Task: estimate the r2SCAN result for Nb3Rh (Pm-3n) (+2% biaxial strain in the (111) plane, other dimensions held) (remark: without LO-TO splitting).
Answer: highest zone-center phonon frequency 291 cm⁻¹

Q: What does PBEsol give for RuIr3 (I4/mmm)?
A: The resistivity at 300 K is 5.3 μΩ cm.

Q: What does r2SCAN give for Au$_{2}$ZnSiTe$_{4}$ (I-4)?
A: The volume is 29.2 Å³ per atom.

Task: estimate the HSE06 result for Ru$_{2}$Cu$_{3}$ (I4/mmm).
Answer: density of states within about 0.2 eV of the Fermi level 0.617 states/eV per atom

Q: What does HSE06+BSE give for TlAlMo2O8 (P-3m1)?
A: The binding energy of the lowest direct exciton is 2.122 eV, the energy of the lowest bright exciton is 4.012 eV and the refractive index at 589 nm with excitons is 1.941.

Task: estimate the OFR2 result for BaCa$_{3}$Se$_{4}$ (Pm-3m).
Answer: volume 28.2 Å³ per atom

Task: estimate the WC result for MgS (P63mc) (started as P63mc).
Answer: theoretical smallest direct gap 3.202 eV

Task: estimate the r2SCAN result for In$_{2}$GaAl$_{2}$P$_{5}$ (I-4m2) (under +1.5% shear between [110] and [001]).
Answer: theoretical band gap 1.82 eV

Task: estimate the PET-OMAD-S (machine-learned potential) result for Cu$_{2}$HgPbS$_{2}$Se$_{2}$ (Fmm2).
Answer: shear modulus (Hill average) 17.83 GPa, Young's modulus (Hill average) 48.69 GPa, Poisson's ratio (Hill average) 0.366, longitudinal speed of sound in a polycrystal 3.523 km/s, transverse speed of sound in a polycrystal 1.621 km/s and elastic Debye temperature 190.8 K

Task: estimate the MS-PBEl result for PbBi$_{2}$SnO$_{6}$ (R3).
Answer: volume 16.3 Å³ per atom

Q: What does r2SCAN give for CrCoNi$_{3}$ (Cm)?
A: The density is 8.713 g/cm³, the mean distance to the nearest neighbour is 2.438 Å, the lattice constant a is 7.794 Å, the lattice constant b is 3.557 Å, the lattice constant c is 5.506 Å and the β of the conventional cell is 134.2 °.

Q: What does PBEsol give for Pb$_{3}$CdS$_{4}$ (Pmmm)?
A: The theoretical band gap is 0.00 eV.

Task: estimate the r2SCAN result for Hf$_{2}$ZrN (Cmmm).
Answer: density of states within about 0.2 eV of the Fermi level 0.417 states/eV per atom and mean Fermi velocity 4.273 10⁵ m/s

Q: What does OFR2 give for Zr2AgAuZn2 (Amm2)?
A: The density of states within about 0.4 eV of the Fermi level is 0.595 states/eV per atom.

Task: estimate the optPBE-vdW result for GeSb$_{2}$Se$_{2}$Te$_{2}$ (R-3m).
Answer: density of states within about 0.2 eV of the Fermi level 0.097 states/eV per atom

Q: What does OFR2 give for iron diboride (P6/mmm)?
A: The theoretical band gap is 0.00 eV.

Task: estimate the PBEsol result for RbNa$_{2}$Bi (Fm-3m).
Answer: volume 31.7 Å³ per atom

Q: What does PBEsol give for Cd$_{2}$Mg$_{2}$SeS$_{3}$ (C2) (remark: without LO-TO splitting)?
A: The highest zone-center phonon frequency is 345 cm⁻¹.

Q: What does RS-DDH give for K$_{2}$MgGeSe$_{4}$ (I-42m) ((110) in-plane biaxial strain of +2.4%)?
A: The theoretical smallest direct gap is 3.467 eV.

Task: estimate the r2SCAN+SOC result for Ti$_{2}$AgB$_{2}$ (Cmmm).
Answer: density of states within about 0.2 eV of the Fermi level 0.471 states/eV per atom

Task: estimate the HSE06 result for TiNbZn (Imm2) (remark: doubtful: it includes the strain energy of another functional's geometry).
Answer: formation energy -0.06 eV per atom

Task: estimate the optB88-vdW result for YLuInF$_{7}$ (Amm2) (in the LuScInF$_{7}$ lattice).
Answer: theoretical band gap 3.83 eV

Q: What does r2SCAN+D3(BJ)-ATM give for V5Mg (Cmmm)?
A: The density of states within about 0.2 eV of the Fermi level is 0.925 states/eV per atom.

Q: What does r2SCAN give for Ga$_{3}$AlSb$_{2}$P$_{2}$ (Cmm2)?
A: The volume is 24.4 Å³ per atom.

Q: What does HSE06 give for Zr$_{3}$MoIr$_{2}$ (Cmmm)?
A: The density of states within about 0.2 eV of the Fermi level is 0.296 states/eV per atom, the shear modulus (Hill average) is 85.19 GPa, the Young's modulus (Hill average) is 223.7 GPa, the Poisson's ratio (Hill average) is 0.313, the longitudinal speed of sound in a polycrystal is 5.153 km/s and the transverse speed of sound in a polycrystal is 2.691 km/s.

Q: What does r2SCAN+rVV10 give for RhCo$_{2}$Sn (P4/mmm)?
A: The volume is 14.0 Å³ per atom.

Task: estimate the r2SCAN+SOC result for Cs$_{4}$AuCl$_{3}$ (Pm-3m).
Answer: hole mass (harmonic mean over directions) 0.577 m_e

Task: estimate the HSE06 result for CsLi2F3 (Immm).
Answer: theoretical smallest direct gap 9.448 eV

Task: estimate the HSE06 result for Ga2AlB2Sb5 (R3m) (remark: doubtful: the gap is so narrow that the bands may be inverted).
Answer: mean electron effective mass 0.19 electron masses

Task: estimate the PBEsol result for AgTlS (P3m1) (in the KTlS lattice) (remark: doubtful: the gap is so narrow that the bands may be crossed or inverted).
Answer: theoretical band gap 0.07 eV

In experiments on BaMnGe (P4/nmm) at ambient pressure, the ordered moment is 3.7 μB (powder, for Mn, neutron diffraction).
Task: estimate the PBEsol result for BaMnGe (P4/nmm) (pressure: 4 GPa).
Answer: density of states within about 0.2 eV of the Fermi level 0.845 states/eV per atom, spin polarisation near the Fermi level -28.82 % and largest spin moment on one atom 2.291 μB

Task: estimate the B1WC result for In$_{2}$AlN$_{3}$ (P3m1) (pressure: 5 GPa).
Answer: volume 13.2 Å³ per atom